Q: What does PBEsol give for Mg6CoNi2 in P2 ((001) biaxial strain, ε = +2%)?
A: The average volume per atom is 17 A^3/atom.

Task: estimate the revPBE+D3(BJ) result for wurtzite CdS.
Answer: GH 11.97 GPa, isotropic Young's modulus in the Voigt–Reuss–Hill (VRH) scheme 33.59 GPa, stiffness matrix element C11 74.66 GPa, stiffness matrix element C12 52.71 GPa and stiffness matrix element C13 45.50 GPa
Measurements on it find a shear modulus of 15 GPa, a Young's modulus of 42 GPa, a C11 of 90.7 GPa, a C12 of 50.4 GPa (greenockite, single crystal, 298 K, constant electric field) and a C13 of 51 GPa.

Task: estimate the PBEsol result for Al2NP in R3m ((11-20) biaxial strain, ε = +1%).
Answer: lattice parameter a 3.466 Å, c-axis length 17.61 Å, density 2.712 g/cm3, average nearest-neighbour interatomic distance 2.034 Å, shortest Al–neighbor distance in the first coordination shell 1.911 Å and longest Al bond length in the first coordination shell 2.079 Å

Q: What does PET-OMAD-S+D3(BJ) (machine-learned potential) give for a 2D sheet of Sn2NBr (in-plane uniaxial ε = +1.6%, ⊥ shortest lattice translation, other dimensions kept constant)?
A: The ΔE vs. the undeformed cell is 1.018 meV per atom and the 2D uniaxial stress σ (positive in tension) is 0.952 N/m.

Task: estimate the GFN1-xTB (tight binding) result for Sn3Si5 in P3m1.
Answer: stiffness matrix element C44 11.56 GPa

Q: What does PBE give for NaTlO in Pnma (under 8 GPa pressure)?
A: The orientationally averaged effective hole mass (harmonic average) is 1.012 m0.

Task: estimate the PET-OMAD-S (machine-learned potential) result for YSc2In3N6 in P4mm (P4mm ordered phase, 40% dissimilar pairs).
Answer: average volume per atom 12 A^3/atom

Q: What does PBEsol give for AgFeNiAl in F-43m (remark: doubtful: it includes the strain energy of another functional's geometry)?
A: The heat of formation is 0.0 eV atom⁻¹.

Task: estimate the PBEsol result for KTaO3 in Pm-3m (biaxially strained by +1.6% in the (001) plane, cell otherwise fixed).
Answer: average nearest-neighbour interatomic distance 2.178 Å, shortest O–neighbor distance in the first coordination shell 1.995 Å and longest O bond length in the first coordination shell 2.027 Å

Task: estimate the HSE06 result for Sc2Ge2Te5 in P-3m1 (+1.2% biaxial strain in the (0001) plane).
Answer: calculated band gap 1.1 eV

Task: estimate the PET-OMat-S (machine-learned potential) result for FeCoPtNi in Pmmm (+2% axial strain along [010] at fixed cross-section).
Answer: ΔE vs. the undeformed cell 3.906 meV per atom and σ_uniaxial (tensile > 0) 4.973 GPa

Q: What does PBEsol give for AuSbSe2 in R3m (at the lattice parameters of AuSbTe2)?
A: The density of states N(E) averaged over approximately EF ± 0.2 eV is 0.293 states/eV per atom and the ⟨vF⟩ is 3.860 10⁵ m/s.